Relaxed structures from a DFT study of Sr on Y's site in YOF (R-3m)

They can include metastable forms and reference structures, such as a clean host or a free molecule. Learned potentials proposed many of the starting structures, and made any amorphous part.

A periodic cell (F22O22SrY21, charge +2, atomic moments summing to 0.9 μB), relaxed in r2SCAN with forces of up to 0.50 eV/Å left:
66
Lattice="7.5924 -6.5752 0 -7.5924 -2.1917 6.2998 -1.8981 -7.6711 -6.2998" pbc="T T T"
F 0.005 -8.935 -5.596
F 1.572 -11.878 -5.27
Y 2.027 -9.772 -4.583
Y 3.738 -13.104 -4.544
O -1.958 -7.647 -4.181
O 3.833 -10.929 -4.035
O 1.916 -7.672 -4.04
O -0.425 -10.707 -3.611
O -1.327 -10.044 -2.779
O 0.054 -13.128 -2.293
O -5.743 -9.92 -2.287
O 1.886 -9.939 -2.348
O 5.709 -9.862 -2.32
O -3.92 -6.505 -2.322
O 0.133 -6.524 -2.341
Y 1.895 -7.681 -1.764
Y 5.625 -7.669 -1.803
Y 0.023 -4.407 -1.76
Y -3.941 -11.055 -1.698
Y 3.846 -10.959 -1.743
Y -5.658 -7.726 -1.746
Sr -1.867 -7.595 -1.664
Y 0.244 -11.084 -1.42
F -1.884 -11.82 -0.803
F -3.696 -8.94 -0.819
F -0.059 -2.164 -0.799
F -5.666 -12.11 -0.668
F -7.607 -8.803 -0.673
F 3.732 -8.803 -0.722
F 1.997 -12.072 -0.555
F 0.021 -8.893 -0.644
F 1.972 -5.522 -0.637
F -1.839 -5.363 -0.62
F -1.887 -14.132 0.604
F -5.628 -7.725 0.631
F 5.561 -7.668 0.567
F -3.799 -10.978 0.677
F 1.855 -7.706 0.695
F 0.142 -4.294 0.735
F 0.029 -11.012 0.783
F -1.906 -7.634 0.789
F -3.749 -4.358 0.755
Y -0.214 -2.034 1.394
Y -1.87 -12.065 1.745
Y -7.58 -8.76 1.721
Y 3.746 -8.808 1.734
Y -3.784 -8.743 1.709
Y 1.875 -5.661 1.712
Y -0.043 -8.765 1.764
Y -5.66 -5.496 1.804
Y -1.885 -5.465 1.752
O -1.915 -9.873 2.257
O 1.852 -9.867 2.314
O -7.563 -6.592 2.272
O -3.786 -6.564 2.321
O -0.007 -6.572 2.314
O 3.777 -6.647 2.27
O -1.843 -3.198 2.359
O -3.82 -8.773 3.965
O -0.069 -8.724 4.042
O -1.906 -5.494 4.013
O -5.692 -5.478 4.05
Y -3.824 -6.604 4.55
Y -0.012 -6.561 4.585
Y -5.745 -3.277 4.556
F -2.048 -7.575 5.71

A periodic cell (F44O44SrY43, charge +2, atomic moments summing to 0.9 μB), relaxed in r2SCAN with forces of up to 0.24 eV/Å left:
132
Lattice="-1.8981 -1.0959 12.5995 -11.3886 2.1917 -6.2998 3.7962 -10.9587 -6.2998" pbc="T T T"
O -8.09 -8.49 -9.898
O -5.581 -7.642 -8.684
O -7.569 -4.353 -8.613
Y -3.745 -8.772 -8.061
Y -5.671 -5.482 -8.05
Sr -7.371 -8.899 -7.645
F -1.904 -9.871 -7.005
F -3.778 -6.572 -6.994
F -7.683 -6.541 -6.999
F -9.468 -3.27 -6.983
F -0.099 -8.703 -5.706
F -3.753 -8.738 -5.587
F -9.55 -5.462 -5.628
F -5.705 -5.505 -5.64
F -1.888 -5.475 -5.624
F -7.552 -2.204 -5.638
F -7.567 -8.782 -5.351
F -9.892 1.319 -5.267
Y 1.671 -9.729 -4.899
Y -1.952 -9.854 -4.559
Y -3.785 -6.567 -4.579
Y -0.027 -6.52 -4.569
Y -5.683 -3.295 -4.573
Y -7.564 -0.029 -4.554
Y -5.665 -9.88 -4.505
Y -7.573 -6.568 -4.541
Y -9.466 -3.328 -4.55
O -9.457 -1.151 -4.051
O -5.658 -7.656 -3.992
O -1.87 -7.669 -4.001
O 1.856 -7.71 -3.986
O -7.579 -4.393 -4.007
O -3.792 -4.382 -4.02
O -5.689 -1.107 -4.012
O 2.344 -10.121 -2.778
O -11.362 -0.128 -2.367
O -5.692 -9.868 -2.275
O -1.93 -9.877 -2.259
O -7.581 -6.58 -2.284
O -3.763 -6.57 -2.296
O 0.012 -6.531 -2.274
O -9.471 -3.322 -2.275
O -5.677 -3.285 -2.285
O -1.898 -3.277 -2.301
O -7.58 -0.01 -2.325
O -3.801 -0.003 -2.308
Y -9.468 -7.664 -1.754
Y -1.892 -7.656 -1.763
Y -1.904 -1.108 -1.766
Y -5.669 -7.659 -1.747
Y 1.94 -7.491 -1.711
Y -7.566 -4.389 -1.722
Y -3.788 -4.383 -1.742
Y -0.011 -4.35 -1.75
Y -9.455 -1.146 -1.741
Y -5.687 -1.099 -1.735
F 0.396 -8.99 -1.057
F -7.552 -8.793 -0.683
F -3.801 -8.742 -0.679
F -5.68 -5.482 -0.701
F -1.905 -5.477 -0.678
F -7.57 -2.181 -0.679
F -3.747 -2.155 -0.657
F 0.03 -2.213 -0.676
F -9.49 -5.544 -0.649
F -9.271 0.973 -0.573
F -1.73 -7.763 0.567
F -0.05 -10.909 0.671
F -9.503 -7.83 0.727
F -5.683 -7.636 0.686
F -7.59 -4.37 0.668
F -3.818 -4.363 0.674
F 0.003 -4.419 0.684
F -9.501 -1.139 0.714
F -5.673 -1.075 0.705
F -1.782 -1.01 0.73
Y -3.759 -8.776 1.687
Y -7.43 -8.654 1.707
Y -9.479 -5.459 1.721
Y -1.898 -5.509 1.717
Y -5.669 -5.445 1.709
Y -0.018 -2.392 1.726
Y -11.38 -2.194 1.728
Y -7.605 -2.188 1.734
Y -3.811 -2.198 1.721
Y 0.026 -8.77 1.768
O -5.633 -9.875 2.219
O -3.761 -6.596 2.239
O -1.898 -9.86 2.27
O 1.893 -9.853 2.3
O 0 -6.574 2.308
O -7.585 -6.52 2.259
O -9.482 -3.301 2.291
O -5.708 -3.272 2.291
O -1.943 -3.323 2.256
O -11.396 -0.025 2.318
O -7.586 -0.009 2.31
O -3.783 0.065 2.318
O -3.795 -8.756 3.97
O 0.002 -8.762 4
O -5.675 -5.495 3.974
O -1.901 -5.476 3.996
O -11.383 -2.201 4.004
O -7.618 -2.173 4.04
O -3.812 -2.226 3.976
Y -1.931 -9.844 4.491
Y -3.786 -6.58 4.546
Y -11.414 0.003 4.541
Y -0.007 -6.575 4.572
Y -9.482 -3.265 4.57
Y -5.714 -3.325 4.561
Y -1.899 -3.312 4.558
Y -3.932 -0.122 4.593
Y -7.619 0.005 4.593
F -0.047 -10.933 5.503
F -1.895 -7.654 5.594
F -7.568 -4.409 5.594
F -3.804 -4.386 5.603
F 0.003 -4.412 5.623
F -5.681 -1.139 5.595
F -1.979 -1.029 5.603
F -9.642 -1.012 5.714
F -0.001 -6.606 7.007
F -5.697 -3.29 6.977
F -1.892 -3.257 6.956
F -7.555 -0.035 6.95
Y -3.805 -4.376 8.009
Y -5.701 -1.109 8.033
Y -1.911 -1.101 8.05
O -1.908 -5.457 8.581
O -3.8 -2.187 8.577
O -1.91 -1.093 10.313

A periodic cell (F44O44SrY43, charge +2, atomic moments summing to 0.9 μB), relaxed in r2SCAN with forces of up to 0.34 eV/Å left:
132
Lattice="-1.8981 -1.0959 12.5995 -11.3886 2.1917 -6.2998 3.7962 -10.9587 -6.2998" pbc="T T T"
O -7.651 -8.775 -10.456
O -5.573 -7.609 -8.635
O -7.604 -4.385 -8.613
Y -3.792 -8.76 -8.039
Sr -7.58 -8.693 -7.961
Y -5.716 -5.484 -8.024
F -1.92 -9.897 -7.019
F -3.771 -6.593 -6.959
F -9.466 -3.308 -6.956
F -7.609 -6.49 -6.936
F -3.81 -8.785 -5.623
F -0.034 -8.771 -5.635
F -9.535 -5.498 -5.595
F -5.67 -5.482 -5.606
F -1.908 -5.467 -5.604
F -9.487 0.898 -5.575
F -7.587 -8.779 -5.504
F -7.945 -2.01 -5.28
Y -1.914 -9.863 -4.573
Y 1.844 -9.803 -4.579
Y -7.576 -6.622 -4.552
Y -3.798 -6.58 -4.552
Y -0.029 -6.569 -4.578
Y -9.52 -3.474 -4.589
Y -7.444 0.097 -4.608
Y -5.683 -9.852 -4.53
Y -5.695 -3.314 -4.545
O 1.877 -7.616 -4.057
O -5.674 -7.676 -3.979
O -1.906 -7.673 -4.007
O -7.605 -4.439 -4.018
O -3.818 -4.389 -3.989
O -5.653 -1.098 -4.047
O -9.948 -0.851 -3.599
O -10.85 -0.188 -2.768
O -7.601 -0.078 -2.354
O -5.691 -9.874 -2.272
O -1.9 -9.864 -2.298
O 1.771 -9.779 -2.345
O -7.581 -6.612 -2.261
O -3.784 -6.573 -2.261
O -0.012 -6.574 -2.288
O -5.721 -3.298 -2.303
O -1.914 -3.291 -2.294
O -9.451 -3.244 -2.321
O -3.799 0.007 -2.325
Y 1.879 -7.662 -1.759
Y -0.019 -4.407 -1.752
Y -5.643 -1.108 -1.756
Y -1.928 -1.077 -1.812
Y -9.504 -7.68 -1.73
Y -5.675 -7.683 -1.707
Y -1.896 -7.678 -1.726
Y -7.567 -4.445 -1.731
Y -3.801 -4.389 -1.72
Y -9.258 -1.215 -1.426
F -0.05 -2.166 -0.795
F -3.789 -8.775 -0.675
F -0.046 -8.759 -0.653
F -5.686 -5.47 -0.664
F -9.505 -5.443 -0.722
F -3.838 -2.21 -0.72
F -9.463 0.968 -0.652
F -7.597 -8.841 -0.646
F -1.862 -5.437 -0.635
F -7.5 -2.244 -0.611
F 0.067 -10.992 0.635
F -2.038 -1.084 0.579
F -5.697 -7.664 0.694
F -9.499 -7.635 0.667
F -1.924 -7.634 0.71
F -7.61 -4.39 0.686
F -3.772 -4.357 0.727
F 0.104 -4.301 0.736
F -5.698 -1.103 0.694
F -9.463 -1.164 0.782
Y -0.227 -2.043 1.399
Y -0.016 -8.796 1.729
Y -7.594 -8.743 1.737
Y -3.782 -8.733 1.729
Y -9.493 -5.472 1.719
Y -3.868 -2.186 1.746
Y -5.72 -5.483 1.753
Y -1.92 -5.471 1.753
Y -11.418 -2.2 1.769
Y -7.579 -2.217 1.802
O -5.673 -9.858 2.269
O -1.893 -9.873 2.269
O 1.884 -9.862 2.3
O -7.609 -6.564 2.278
O -3.812 -6.554 2.316
O -0.034 -6.581 2.305
O -9.508 -3.295 2.316
O -5.716 -3.31 2.313
O -11.38 -0.02 2.296
O -7.591 -0.012 2.3
O -3.819 -0.017 2.277
O -1.871 -3.203 2.362
O -3.798 -8.776 4
O -0.014 -8.754 4.01
O -1.926 -5.491 4.025
O -11.411 -2.199 4.025
O -7.607 -2.203 4.028
O -3.869 -2.216 4.019
O -5.742 -5.473 4.052
Y -9.527 -3.298 4.544
Y -11.377 0.001 4.547
Y -3.813 0.014 4.545
Y -1.903 -9.864 4.556
Y -3.84 -6.608 4.584
Y -0.02 -6.587 4.567
Y -2.081 -3.376 4.621
Y -5.75 -3.295 4.601
Y -7.582 0.002 4.559
F 0.006 -4.15 5.506
F -1.807 -1.269 5.501
F -0.007 -10.953 5.588
F -1.907 -7.668 5.612
F -3.822 -4.406 5.613
F -9.455 -1.134 5.627
F -5.714 -1.092 5.625
F -7.761 -4.307 5.722
F -0.01 -6.464 6.915
F -5.697 -3.325 6.974
F -1.922 -3.337 6.999
F -7.579 0.016 6.985
Y -5.665 -1.099 7.995
Y -1.881 -1.1 8.032
Y -3.819 -4.404 8.052
O -1.913 -5.491 8.603
O -3.797 -2.197 8.557
O -1.895 -1.096 10.285

A periodic cell (F44O44SrY43, charge -1), relaxed in r2SCAN:
132
Lattice="-1.8981 -1.0959 12.5995 -11.3886 2.1917 -6.2998 3.7962 -10.9587 -6.2998" pbc="T T T"
O -7.591 -8.771 -10.423
O -5.563 -7.598 -8.633
O -7.589 -4.374 -8.602
Y -3.792 -8.763 -8.041
Y -5.684 -5.48 -8.042
Sr -7.59 -8.77 -7.939
F -1.889 -9.867 -6.983
F -3.763 -6.558 -6.952
F -9.488 -3.285 -6.98
F -7.588 -6.482 -6.939
F -3.778 -8.755 -5.597
F -0.002 -8.763 -5.613
F -9.51 -5.474 -5.596
F -5.669 -5.474 -5.596
F -1.881 -5.472 -5.6
F -7.576 -2.205 -5.625
F -9.457 1.078 -5.636
F -7.591 -8.768 -5.475
Y -5.689 -9.867 -4.558
Y -1.894 -9.866 -4.566
Y 1.903 -9.866 -4.556
Y -7.593 -6.574 -4.559
Y -3.783 -6.575 -4.557
Y 0.009 -6.576 -4.559
Y -9.491 -3.287 -4.569
Y -5.687 -3.294 -4.569
Y -7.584 -0.006 -4.576
O -5.677 -7.664 -3.997
O -1.888 -7.671 -4
O 1.905 -7.647 -4.023
O -7.589 -4.381 -4.011
O -3.785 -4.381 -4.003
O -9.462 -1.106 -4.034
O -5.679 -1.105 -4.019
O -5.69 -9.864 -2.285
O -1.905 -9.86 -2.292
O 1.772 -9.792 -2.33
O -7.591 -6.576 -2.288
O -3.788 -6.573 -2.28
O -0.003 -6.572 -2.286
O -9.49 -3.296 -2.298
O -5.694 -3.293 -2.297
O -1.893 -3.289 -2.284
O -11.389 -0.15 -2.334
O -7.577 -0.008 -2.309
O -3.795 0.001 -2.289
Y -9.495 -7.668 -1.728
Y -5.69 -7.671 -1.734
Y -1.891 -7.674 -1.729
Y 1.896 -7.674 -1.738
Y -7.594 -4.383 -1.74
Y -3.794 -4.384 -1.735
Y 0.005 -4.386 -1.728
Y -9.492 -1.101 -1.746
Y -5.698 -1.096 -1.744
Y -1.896 -1.096 -1.726
F -7.59 -8.766 -0.697
F -3.795 -8.768 -0.684
F -0.029 -8.752 -0.654
F -9.492 -5.467 -0.694
F -5.697 -5.48 -0.692
F -1.897 -5.479 -0.682
F -7.59 -2.198 -0.694
F -3.808 -2.201 -0.7
F 0.001 -2.193 -0.691
F -9.405 1.048 -0.645
F -0.015 -10.946 0.704
F -5.691 -7.669 0.681
F -1.912 -7.664 0.694
F -9.49 -7.644 0.668
F -7.594 -4.374 0.669
F -3.809 -4.394 0.672
F -0.002 -4.389 0.684
F -9.492 -1.114 0.697
F -5.708 -1.102 0.671
F -1.93 -1.112 0.665
Y -7.596 -8.771 1.741
Y -3.799 -8.769 1.737
Y -0.008 -8.759 1.744
Y -9.491 -5.475 1.729
Y -5.701 -5.481 1.731
Y -1.907 -5.476 1.737
Y -11.386 -2.197 1.742
Y -7.595 -2.193 1.729
Y -3.804 -2.197 1.725
Y -0.001 -2.19 1.741
O -5.671 -9.882 2.27
O -1.903 -9.863 2.299
O 1.881 -9.854 2.305
O -3.804 -6.576 2.293
O -0.008 -6.568 2.296
O -7.598 -6.549 2.269
O -9.488 -3.284 2.291
O -5.705 -3.294 2.281
O -1.927 -3.298 2.27
O -11.385 -0.017 2.304
O -7.588 -0.005 2.292
O -3.818 -0.02 2.271
O -3.788 -8.762 4.01
O -0.008 -8.761 4.019
O -5.684 -5.476 4.004
O -1.904 -5.488 4.009
O -11.385 -2.2 4.02
O -7.585 -2.195 4.003
O -3.807 -2.201 3.992
Y -1.899 -9.86 4.57
Y -3.798 -6.576 4.569
Y -0.004 -6.569 4.568
Y -9.483 -3.297 4.561
Y -5.687 -3.289 4.557
Y -1.896 -3.294 4.559
Y -11.386 -0.006 4.573
Y -7.587 -0.005 4.562
Y -3.797 0.002 4.558
F -0.002 -10.957 5.605
F -1.9 -7.67 5.622
F -7.579 -4.381 5.615
F -3.798 -4.389 5.623
F 0 -4.413 5.641
F -9.471 -1.108 5.602
F -5.695 -1.103 5.616
F -1.981 -1.145 5.658
F -0.004 -6.574 6.987
F -5.684 -3.291 6.985
F -1.893 -3.307 7.004
F -7.574 -0.005 6.975
Y -3.786 -4.384 8.041
Y -5.687 -1.095 8.036
Y -1.898 -1.097 8.045
O -1.894 -5.482 8.604
O -3.796 -2.195 8.597
O -1.897 -1.097 10.314

A periodic cell (F44O44SrY43, charge +3, atomic moments summing to 1.7 μB), relaxed in r2SCAN:
132
Lattice="-1.8981 -1.0959 12.5995 -11.3886 2.1917 -6.2998 3.7962 -10.9587 -6.2998" pbc="T T T"
O -7.635 -8.779 -10.474
O -5.585 -7.44 -8.737
O -7.577 -4.358 -8.62
Y -3.736 -8.747 -8.048
Sr -7.584 -8.647 -7.981
Y -5.716 -5.355 -7.891
F -1.917 -9.876 -7.034
F -3.792 -6.597 -6.969
F -9.45 -3.297 -6.969
F -7.571 -6.466 -6.924
F -3.79 -8.777 -5.633
F -0.019 -8.766 -5.643
F -9.512 -5.49 -5.604
F -5.646 -5.455 -5.58
F -1.907 -5.462 -5.615
F -9.47 0.904 -5.573
F -7.565 -8.767 -5.522
F -7.926 -2.003 -5.298
Y -1.899 -9.855 -4.574
Y 1.848 -9.8 -4.584
Y -0.027 -6.561 -4.585
Y -9.498 -3.472 -4.597
Y -7.412 0.084 -4.605
Y -5.661 -9.835 -4.541
Y -7.567 -6.622 -4.538
Y -3.772 -6.569 -4.539
Y -5.668 -3.302 -4.51
O 1.881 -7.606 -4.057
O -5.652 -7.662 -3.985
O -1.891 -7.666 -4.007
O -7.586 -4.435 -4.008
O -3.793 -4.379 -3.974
O -5.63 -1.09 -4.037
O -9.947 -0.811 -3.574
O -10.849 -0.177 -2.753
O -5.673 -9.857 -2.289
O -1.888 -9.851 -2.3
O 1.784 -9.758 -2.348
O -7.566 -6.61 -2.252
O -3.763 -6.564 -2.256
O -0.001 -6.565 -2.297
O -5.699 -3.294 -2.282
O -1.892 -3.281 -2.294
O -9.433 -3.217 -2.339
O -7.572 -0.078 -2.338
O -3.775 0.015 -2.315
Y -0.004 -10.927 -1.757
Y 1.88 -7.645 -1.755
Y -0.004 -4.4 -1.761
Y -1.902 -1.07 -1.815
Y -9.494 -7.672 -1.744
Y -5.65 -7.668 -1.716
Y -1.88 -7.67 -1.724
Y -7.551 -4.445 -1.727
Y -3.773 -4.381 -1.71
Y -5.611 -1.107 -1.743
Y -9.233 -1.21 -1.421
F -0.025 -2.153 -0.799
F -7.584 -8.854 -0.678
F -3.78 -8.77 -0.669
F -0.031 -8.741 -0.653
F -5.665 -5.452 -0.653
F -9.494 -5.41 -0.725
F -3.817 -2.214 -0.708
F -9.437 1.051 -0.724
F -1.834 -5.424 -0.624
F -7.511 -2.309 -0.578
F 0.087 -10.984 0.628
F -2.025 -1.074 0.578
F -5.703 -7.663 0.688
F -9.439 -7.598 0.661
F -1.917 -7.624 0.713
F -3.758 -4.362 0.749
F 0.138 -4.286 0.742
F -5.696 -1.093 0.683
F -7.593 -4.531 0.785
F -9.443 -1.116 0.771
Y -0.228 -2.053 1.392
Y -7.597 -8.851 1.608
Y -0.002 -8.787 1.723
Y -3.766 -8.73 1.726
Y -9.531 -5.461 1.732
Y -11.413 -2.186 1.747
Y -3.856 -2.171 1.745
Y -5.654 -5.477 1.77
Y -1.896 -5.463 1.757
Y -7.57 -2.209 1.81
O -5.683 -9.865 2.284
O -1.879 -9.861 2.267
O 1.895 -9.851 2.294
O -3.793 -6.554 2.325
O -0.016 -6.574 2.297
O -9.506 -3.279 2.299
O -5.699 -3.302 2.311
O -11.361 -0.009 2.276
O -7.572 -0.006 2.302
O -3.805 -0.007 2.274
O -7.564 -6.712 2.377
O -1.859 -3.197 2.359
O -3.786 -8.769 4
O 0.004 -8.742 4.006
O -1.91 -5.48 4.026
O -11.401 -2.186 4.005
O -7.597 -2.197 4.031
O -3.85 -2.199 4.021
O -5.738 -5.447 4.063
Y -9.527 -3.262 4.542
Y -11.36 0.005 4.513
Y -1.874 -9.854 4.554
Y -3.819 -6.595 4.593
Y -0.001 -6.573 4.559
Y -2.064 -3.363 4.621
Y -5.727 -3.262 4.607
Y -7.57 0.016 4.557
F 0.027 -4.154 5.506
F -1.769 -1.253 5.478
F 0.029 -10.936 5.596
F -1.897 -7.657 5.605
F -3.808 -4.394 5.609
F -9.445 -1.111 5.623
F -5.703 -1.076 5.628
F -7.755 -4.287 5.745
F 0.005 -6.473 6.922
F -5.686 -3.318 6.976
F -1.91 -3.321 6.985
F -7.572 0.029 6.995
Y -5.644 -1.087 7.997
Y -1.863 -1.088 8.018
Y -3.805 -4.389 8.051
O -1.901 -5.485 8.59
O -3.78 -2.184 8.554
O -1.879 -1.088 10.271

A periodic cell (F22O22SrY21, charge +1), relaxed in r2SCAN with forces of up to 0.20 eV/Å left:
66
Lattice="7.5924 -6.5752 0 -7.5924 -2.1917 6.2998 -1.8981 -7.6711 -6.2998" pbc="T T T"
F -0.454 -8.516 -5.237
Y 3.611 -13.051 -4.84
Y 1.897 -9.845 -4.553
Y -1.947 -10.023 -4.533
O 3.778 -10.959 -4.057
O 1.931 -7.685 -4.06
O 0.035 -10.99 -4.049
O -2.536 -7.343 -3.516
O -3.561 -6.72 -2.575
O 0.019 -13.2 -2.289
O -1.867 -10.057 -2.325
O 1.948 -9.874 -2.297
O 5.717 -9.877 -2.31
O 0.135 -6.552 -2.347
Y 0.053 -11.02 -1.762
Y 3.868 -10.925 -1.777
Y -5.699 -7.767 -1.795
Y 5.732 -7.707 -1.759
Y -3.804 -10.972 -1.723
Y 1.934 -7.685 -1.744
Y 0.017 -4.403 -1.741
Sr -1.731 -7.787 -1.4
F 2.176 -12.233 -0.937
F -7.504 -8.829 -0.708
F 3.863 -8.78 -0.691
F 1.906 -5.482 -0.678
F 0.062 -2.236 -0.683
F -1.887 -12.163 -0.643
F -5.866 -11.898 -0.569
F 0.176 -8.896 -0.582
F -3.885 -8.773 -0.641
F -1.919 -5.429 -0.625
F 0.113 -11.099 0.588
F 3.739 -4.311 0.574
F -1.871 -14.431 0.686
F -3.759 -10.982 0.655
F 1.928 -7.664 0.687
F -5.737 -7.63 0.698
F 5.808 -7.634 0.678
F -3.865 -4.377 0.662
F -0.009 -4.402 0.715
F -1.875 -7.698 0.929
Y -1.876 -12.077 1.702
Y -3.772 -8.805 1.736
Y 3.793 -8.781 1.698
Y -5.678 -5.478 1.728
Y 1.869 -5.502 1.719
Y 0.035 -8.776 1.769
Y -7.487 -8.656 1.757
Y -1.933 -5.499 1.761
O 3.784 -6.554 2.242
O -1.844 -9.929 2.266
O 1.897 -9.864 2.299
O -3.818 -6.595 2.273
O 0.002 -6.569 2.314
O -7.594 -6.533 2.299
O -1.953 -3.328 2.268
O -3.787 -2.224 3.944
O -3.77 -8.8 3.991
O 0.003 -8.77 4.026
O -5.686 -5.481 3.977
O -1.948 -5.471 4.047
Y -3.841 -6.599 4.508
Y -5.708 -3.293 4.532
Y 0.007 -6.577 4.56
F -1.935 -7.671 5.521

A periodic cell (F22O22SrY21, charge +3), relaxed in HSE06 with forces of up to 0.40 eV/Å left:
66
Lattice="7.5924 -6.5752 0 -7.5924 -2.1917 6.2998 -1.8981 -7.6711 -6.2998" pbc="T T T"
F -0.003 -8.95 -5.582
F 1.562 -11.883 -5.283
Y 2.034 -9.787 -4.589
Y 3.739 -13.109 -4.543
O -1.962 -7.648 -4.183
O 3.834 -10.93 -4.03
O 1.895 -7.689 -4.027
O -0.496 -10.647 -3.541
O -1.352 -10.04 -2.732
O 0.11 -6.355 -2.468
O 1.88 -9.944 -2.356
O 0.065 -13.116 -2.304
O 5.732 -9.848 -2.326
O -3.918 -6.49 -2.33
Y -5.652 -7.722 -1.77
Y 1.937 -7.685 -1.79
Y 5.635 -7.645 -1.814
Y -3.951 -11.055 -1.7
Y 3.839 -10.951 -1.749
Sr -1.883 -7.55 -1.664
Y 0.024 -4.301 -1.623
Y 0.252 -11.101 -1.394
F -1.886 -11.805 -0.806
F -3.683 -8.94 -0.844
F 3.716 -8.801 -0.76
F -0.06 -2.119 -0.779
F -5.666 -12.103 -0.676
F 0.02 -8.877 -0.667
F -7.606 -8.82 -0.712
F 1.933 -5.546 -0.659
F -1.802 -5.343 -0.597
F 2.008 -12.067 -0.547
F -1.827 -14.105 0.599
F -5.636 -7.735 0.623
F 5.545 -7.677 0.559
F -3.803 -10.982 0.697
F 1.859 -7.712 0.692
F 0.028 -11.155 0.838
F -1.918 -7.632 0.796
F -3.749 -4.369 0.766
F 0.194 -4.247 0.759
Y -0.251 -2.019 1.416
Y -7.598 -8.872 1.582
Y 3.745 -8.817 1.733
Y -3.787 -8.747 1.705
Y 1.895 -5.687 1.714
Y -1.915 -12.066 1.761
Y -0.046 -8.757 1.764
Y -5.612 -5.512 1.82
Y -1.892 -5.471 1.775
O -1.917 -9.879 2.252
O 1.848 -9.887 2.299
O 3.791 -6.654 2.271
O -3.783 -6.575 2.342
O -0.004 -6.566 2.308
O -7.524 -6.768 2.392
O -1.851 -3.207 2.362
O -3.824 -8.775 3.957
O -0.069 -8.718 4.009
O -5.697 -5.467 4.05
O -1.907 -5.496 4.012
O -3.849 -2.249 3.995
Y -5.741 -3.267 4.52
Y -3.818 -6.604 4.565
Y -0.011 -6.553 4.564
F -2.033 -7.57 5.707

A periodic cell (F22O22SrY21, charge +1), relaxed in HSE06 with forces of up to 0.41 eV/Å left:
66
Lattice="7.5924 -6.5752 0 -7.5924 -2.1917 6.2998 -1.8981 -7.6711 -6.2998" pbc="T T T"
F 0.028 -8.899 -5.633
F 1.6 -11.879 -5.323
Y 3.753 -13.114 -4.536
Y 1.973 -9.782 -4.538
O -1.948 -7.644 -4.179
O 3.821 -10.933 -4.027
O 1.909 -7.672 -4.012
O -0.374 -10.761 -3.695
O -1.357 -10.138 -2.75
O 0.046 -13.157 -2.262
O -5.728 -9.908 -2.298
O 1.913 -9.918 -2.313
O 5.704 -9.86 -2.319
O -3.917 -6.512 -2.326
O 0.138 -6.51 -2.341
Y -5.662 -7.718 -1.755
Y 5.647 -7.675 -1.788
Y 0.018 -4.4 -1.763
Y -3.897 -11.053 -1.747
Y 3.837 -10.966 -1.749
Y 1.903 -7.666 -1.749
Sr -1.845 -7.643 -1.689
Y 0.204 -11.061 -1.485
F -3.685 -8.957 -0.82
F -0.043 -2.161 -0.774
F -5.646 -12.099 -0.705
F -1.906 -11.881 -0.735
F -7.602 -8.808 -0.673
F 3.748 -8.783 -0.706
F 1.968 -12.079 -0.577
F 0.047 -8.872 -0.628
F 1.976 -5.502 -0.645
F -1.864 -5.383 -0.644
F -1.888 -14.148 0.62
F -5.621 -7.734 0.638
F 5.592 -7.664 0.594
F -3.829 -10.971 0.708
F 1.854 -7.664 0.719
F -3.779 -4.361 0.738
F 0.087 -4.33 0.688
F 0.02 -10.997 0.762
F -1.913 -7.643 0.801
Y -0.159 -2.062 1.461
Y -1.888 -12.059 1.742
Y -7.586 -8.758 1.732
Y -3.788 -8.757 1.729
Y 3.749 -8.784 1.734
Y -1.9 -5.466 1.741
Y -0.036 -8.754 1.769
Y 1.856 -5.576 1.769
Y -5.679 -5.482 1.79
O -1.908 -9.871 2.277
O 1.857 -9.857 2.315
O -7.572 -6.583 2.271
O -3.803 -6.561 2.319
O -0.009 -6.56 2.323
O 3.766 -6.619 2.275
O -1.887 -3.219 2.321
O -3.802 -8.771 3.972
O -0.058 -8.724 4.034
O -5.697 -5.472 4.031
O -1.9 -5.493 3.992
Y -3.823 -6.592 4.544
Y -0.009 -6.562 4.585
Y -5.727 -3.275 4.552
F -2.037 -7.57 5.698

A periodic cell (F22O22SrY21, charge -1), relaxed in HSE06:
66
Lattice="7.5924 -6.5752 0 -7.5924 -2.1917 6.2998 -1.8981 -7.6711 -6.2998" pbc="T T T"
F 0.036 -8.782 -5.635
Y -1.894 -9.862 -4.552
Y 1.914 -9.869 -4.568
Y 3.806 -13.156 -4.549
O -1.895 -7.679 -4.112
O 0.033 -10.963 -4.024
O 3.815 -10.943 -4.02
O 1.916 -7.691 -4.023
O 0 -13.153 -2.299
O -1.9 -10.013 -2.34
O -5.709 -9.873 -2.312
O 1.904 -9.867 -2.315
O 5.693 -9.851 -2.3
O -3.925 -6.503 -2.333
O 0.13 -6.499 -2.33
Y -3.795 -10.965 -1.756
Y 0.001 -10.965 -1.754
Y 3.786 -10.956 -1.753
Y -5.7 -7.667 -1.751
Y 1.901 -7.67 -1.753
Y 5.692 -7.674 -1.74
Y 0.003 -4.378 -1.747
Sr -1.899 -7.672 -1.644
F -5.686 -12.065 -0.701
F -1.896 -12.086 -0.673
F 1.861 -12.044 -0.654
F -7.597 -8.768 -0.692
F -3.884 -8.811 -0.652
F 0.079 -8.812 -0.654
F 3.785 -8.765 -0.693
F 1.935 -5.461 -0.656
F -0.002 -2.177 -0.689
F -1.9 -5.382 -0.641
F -1.896 -14.234 0.678
F -3.78 -10.968 0.677
F -0.025 -10.954 0.699
F -5.712 -7.659 0.705
F 1.895 -7.663 0.692
F 5.662 -7.688 0.67
F -3.834 -4.382 0.693
F 0.02 -4.376 0.698
F 3.824 -4.384 0.684
F -1.904 -7.666 0.817
Y -1.899 -12.049 1.737
Y -3.804 -8.766 1.745
Y -0.006 -8.763 1.748
Y 3.782 -8.77 1.734
Y -5.712 -5.476 1.741
Y -1.903 -5.473 1.744
Y 1.908 -5.476 1.739
Y -7.597 -8.77 1.752
O -1.905 -9.864 2.305
O 1.88 -9.863 2.299
O -7.606 -6.551 2.287
O -3.816 -6.563 2.304
O 0.011 -6.564 2.302
O 3.783 -6.594 2.28
O -1.927 -3.292 2.273
O -3.795 -8.761 4.004
O -0.003 -8.763 4.005
O -5.696 -5.472 4.01
O -1.898 -5.486 4
Y -3.799 -6.574 4.558
Y 0.002 -6.571 4.56
Y -5.696 -3.283 4.56
F -1.895 -7.673 5.601
